DFT results

PBEsol+DMFT predicts that Ga2Co4FeMn [R-3m, #166] (R-3m configuration, 50% heteroatomic pairs) has a maximum dynamically screened moment of a d shell in the paramagnetic state of 3.401 Bohr magnetons and a maximum short-time (τ = 0) d-shell moment of 3.594 Bohr magnetons.

r²SCAN predicts that Cr4Zn2CS [P-3m1] (remark: not the ground state; doubtful: it relaxed to a cell whose proportions differ from the given one's by over 8%; without LO-TO splitting) has a highest Γ-point phonon frequency of 637 cm^-1.

r2SCAN+D3(BJ) gives cyclohexaselenium (Se) an electron effective mass m* of 0.43 m_0.

MS-PBEl gives HfN [P63/mmc, #194] (-0.75% strain applied along the [0001] axis) (remark: doubtful) an avg. Fermi velocity vF of 5.180 10⁵ m/s.

LDA gives WV2HfO10 [P4, #75] (at 10 GPa) (remark: doubtful) a hole conductivity effective mass (directional harmonic mean) of 0.566 m_0.

MACE-MPA-0 (machine-learned potential) predicts that Tl2Pt3SeS [R3m, #160] (remark: doubtful: it relaxed to a cell whose proportions differ from the given one's by over 8%) has a ΔHf of -0.2 eV per atom.

SevenNet-0 (machine-learned potential) gives AlTi3 [P63/mmc, #194] (under +5.4% shear between [1-100] and [0001]) a strain energy of 3.234 meV per atom and a shearing stress of 1.149 GPa.

GGA-PBEsol predicts that InCoMn2N [P4/mmm, #123] (+2% (001) biaxial strain) has a near-Fermi-level density of states (DOS, window half-width ≈ 0.2 eV) of 1.020 states/eV per atom, a spin polarization ratio near the Fermi energy of -8.68 %, a largest atomic spin magnetic moment of 1.688 Bohr magnetons and a mean in-plane normal stress in the tension-positive convention of 7.345 GPa.

vdW-DF2 gives Ca2CoAlO6 [C2/m] (on the lattice of Ca2IrAlO6) a magnetic moment per atom of 0.2 μB per atom.

Experiment gives unstrained GeBi2Te4 (R-3m) a band gap of 0.18 eV. LDA gives GeBi2Te4 [R-3m, #166] (uniaxial ε_[11-20] = -3.6%, ε⊥ = 0) a computed electronic band gap of 0.5 eV.

GGA-PBEsol predicts that AlGa2N3 [C222, #21] has an average volume per atom of 11 Å^3/atom.

r2SCAN+D3(BJ) predicts that MoW2Se6 [P-6m2, #187] (at 1 GPa) has a ΔV/V0 of -2.257 %.

rev-vdW-DF2 gives SbSeI [P63mc, #186] a lowest optical-branch frequency at the BZ center (negative for an imaginary mode) of 19.95 cm^-1.

HSE06 predicts that Al4CuLaGe2 [R-3m, #166] has a ΔHf of -0.4 eV per atom.

GGA-PBEsol predicts that CuFeHf2 [P4/mmm, #123] has an average volume per atom of 16 Å^3/atom.

GGA-PBEsol gives AlCu4Ag2 [Imm2, #44] a ΔHf of 0.0 eV per atom.

r²SCAN predicts that YNi2 [Fd-3m] (remark: without LO-TO splitting) has a highest Γ-point phonon frequency of 252 cm^-1.

GGA-PBEsol gives Ag3Pt4Ir [P3m1, #156] a ΔHf of 0.1 eV per atom.

MACE-MPA-0 (machine-learned potential) gives Ir2YGeP [I4mm, #107] a ΔHf of -0.9 eV per atom.

HSE06 predicts that Bi2FeF8 [C2/m, #12] (+0.5% (001) biaxial strain) has a largest atomic spin magnetic moment of 3.598 Bohr magnetons, a strain energy of 0.259 meV per atom and a mean in-plane normal stress in the tension-positive convention of 0.506 GPa.

MACE-MPA-0 (machine-learned potential) gives Mo3CrV8 [C2/m, #12] a ΔHf of -0.1 eV per atom.

LDA gives FeNaF3 [Cmcm, #63] (+1% strain applied along the [010] axis) a magnetic moment per atom of 0.8 μB per atom.

HLE17 gives Mo6Nb [R-3m, #166] (+2.4% (0001) biaxial strain) a computed electronic band gap of 0.0 eV.

MS0 predicts that Au2NiSn [R3m] has a near-Fermi-level density of states (DOS, window half-width ≈ 0.2 eV) of 0.553 states/eV per atom and an avg. Fermi velocity vF of 6.202 10⁵ m/s.

GGA-PBEsol predicts that CuAu-I ordered GaInAs2 [P-4m2, #115] has a single-crystal elastic constant C44 of 42.67 GPa, a polycrystalline Poisson's ratio ν (Hill average) of 0.274, a calculated Vickers hardness (empirical relation) of 4.941 GPa, a speed of sound (longitudinal, polycrystalline) of 4.384 km/s, a polycrystalline transverse sound velocity of 2.446 km/s and a Debye temperature from elastic constants of 275.9 K.

In the lab, CdO (Fm-3m) shows a density of 8.1 g/cm³ (298 K). r²SCAN gives CdO [P42/mmc, #131] (remark: doubtful) a theoretical density of 6.587 g cm⁻³.

r2SCAN+D3(BJ) gives ZrTeS2 [Pm] (+2% biaxial strain in the (001) plane) an average volume per atom of 25 Å^3/atom.

AM05+SOC gives NbRuCoIr [F-43m] a computed electronic band gap of 0.0 eV.

PET-OMat-S (machine-learned potential) gives LaZnGa [P63/mmc] an average volume per atom of 24 Å^3/atom.

SOGGA gives Sn3SeTe2 [C2/c, #15] (-0.8% (001) biaxial strain) a strain energy of 0.808 meV per atom and a mean in-plane normal stress in the tension-positive convention of -0.551 GPa.

Experimentally, unstrained C16H4Cl4N4 (P-1) has a volume of 12.89 Å³/atom (296 K, diffraction). rVV10 gives C16H4Cl4N4 [P-1, #2] (+0.5% (001) biaxial strain) an average volume per atom of 12 Å^3/atom.

r2SCAN+SOC predicts that Hf5Zn4Al [P4/mmm] (remark: doubtful) has a near-Fermi-level density of states (DOS, window half-width ≈ 0.2 eV) of 0.379 states/eV per atom.